HSE06 hybrid DFT run on Hf2Zr3Rh in R-3m, in the Hf2Ti3Rh lattice finished: calculated band gap = 0.00 eV
AM05 run on Mn2CoSn in F-43m finished: mean density of states in a window of roughly ±0.2 eV centred on E_F = 1.317 states/eV per atom, ⟨v_F⟩ = 2.133 10⁵ m/s
DFT (PBEsol) run on LaYSeS in R3m finished: bulk resistivity at room temperature = 25.6 μΩ-cm
SevenNet-l3i5 (machine-learned potential) run on Ga4SiO4 in I-4 (remark: without LO-TO splitting) finished: top zone-centre optical mode = 415 1/cm
DFT-LDA run on Zn2Si in Fm-3m finished: softest optical mode frequency at q = 0 (negative if unstable) = 138.0 1/cm
TM run on Cd2HgZnS4 in R3m finished: calculated band gap = 0.75 eV
r2SCAN+D3(BJ)-ATM run on bridgmanite (MgSiO3) in Pnma (remark: without LO-TO splitting) finished: top zone-centre optical mode = 869 1/cm; vs experiment: MgSiO3 (R-3): highest zone-centre phonon = 802 cm⁻¹ (powder, 293 K, Raman spectroscopy)
vdW-DF3-opt2 run on Zr4NiSi in I422 finished: mean density of states in a window of roughly ±0.2 eV centred on E_F = 1.123 states/eV per atom
DFT (PBEsol) run on NaSnIrH6 in P3m1 finished: formation energy from the elements = -0.14 eV atom⁻¹
DFT (PBEsol) run on ordered Sn0.2Si0.8 in Imm2 finished: volume = 22.5 A^3/atom
vdW-DF2 run on Cs2TiCl4Br2 in C2/m (remark: doubtful) finished: m_e* = 3.35 m_0
M05 run on Na2TiTeO6 in R3, ε_biax = -2.4% in the (0001) plane, all other strains zero finished: calculated lowest direct band-gap energy E_dir = 5.752 eV
DFT-LDA run on MgCdSSe in P3m1, at 3 GPa finished: volume = 23.4 A^3/atom
r2SCAN meta-GGA run on V2Pd8NiRu in C2/m, uniaxial strain ε = +1.6% along [010] (remark: without LO-TO splitting) finished: top zone-centre optical mode = 240 1/cm
r2SCAN meta-GGA run on Fe3SnAl2 in P4/mmm, on the lattice of Fe3GaAl2 (remark: doubtful: it relaxed to a cell whose proportions differ from the given one's by over 8%) finished: mean density of states in a window of roughly ±0.2 eV centred on E_F = 0.693 states/eV per atom, electron spin polarization in an energy window around E_F = -44.76 %, largest atomic spin magnetic moment = 2.049 μB
r2SCAN meta-GGA run on Y2CoPdC in P4/mmm finished: formation energy from the elements = -0.60 eV atom⁻¹
TASK run on PbZnSe2 in Pmn21 finished: directionally averaged hole effective mass (harmonic mean) = 0.756 m_0
DFT (PBEsol) run on TaAg3Zn2 in P4/mmm finished: volume = 15.7 A^3/atom
PET-OMAD-S (machine-learned potential) run on La3SeS2 in P-3m1 finished: G_VRH = 21.41 GPa, Young's modulus E in the Hill approximation = 58.98 GPa, stiffness matrix element C11 = 113.3 GPa, stiffness matrix element C12 = 59.23 GPa, stiffness matrix element C13 = 75.25 GPa, stiffness matrix element C33 = 82.41 GPa
DFT-LDA run on titanium nitride, biaxial ε_∥ = +1%, (001) plane finished: volume = 9.3 A^3/atom; vs experiment: unstrained TiN (Fm-3m): volume = 9.51 Å³/atom (diffraction)
TM run on ScPtAu in I4mm finished: formation energy from the elements = -0.83 eV atom⁻¹
DFT (PBEsol) run on InGaAlAs3 in Pmm2 finished: calculated lowest direct band-gap energy E_dir = 0.458 eV
DFT (PBEsol) run on Ga2O3 in R3m, -1.5% biaxial strain in the (0001) plane, other dimensions held finished: calculated band gap = 2.29 eV; vs experiment: unstrained Ga2O3 (C2/m): band gap = 4.9 eV (bulk)
r2SCAN meta-GGA run on NaTlS2 in P-6m2, in the NaTlSe2 lattice finished: average nearest-neighbor distance ⟨d_NN⟩ = 2.639 Å, S-site bond distance averaged over the first neighbor shell = 2.140 Å
HSE06 hybrid DFT run on TaMoW2 in Fm-3m, in the TaNbW2 lattice finished: mean density of states in a window of roughly ±0.2 eV centred on E_F = 0.316 states/eV per atom
mBEEF run on Ag8Al in I4/mmm, +3% biaxial strain in the (110) plane, other dimensions held finished: mean density of states in a window of roughly ±0.2 eV centred on E_F = 0.277 states/eV per atom
r2SCAN+D3(BJ) run on Te4AsP3Se2 in Cm finished: volume = 25.4 A^3/atom
r2SCAN meta-GGA run on TiB3N4 in Pm finished: volume = 7.8 A^3/atom
r2SCAN meta-GGA run on Ti2Al5 in C2/m finished: density = 3.445 g/cm^3, average nearest-neighbor distance ⟨d_NN⟩ = 2.723 Å, unit-cell parameter a = 9.489 Å, unit-cell edge length b = 3.833 Å, cell length c = 6.173 Å, β (conventional cell) = 98.06 deg
r2SCAN meta-GGA run on MoAg8 in I4/mmm finished: softest optical mode frequency at q = 0 (negative if unstable) = 83.95 1/cm
DFT-LDA run on RbClF in I4/mmm, in the CsClF lattice finished: calculated lowest direct band-gap energy E_dir = 2.905 eV
MACE-MPA-0 (machine-learned potential) run on PbZn2SeTe2 in Cm finished: formation energy from the elements = -0.43 eV atom⁻¹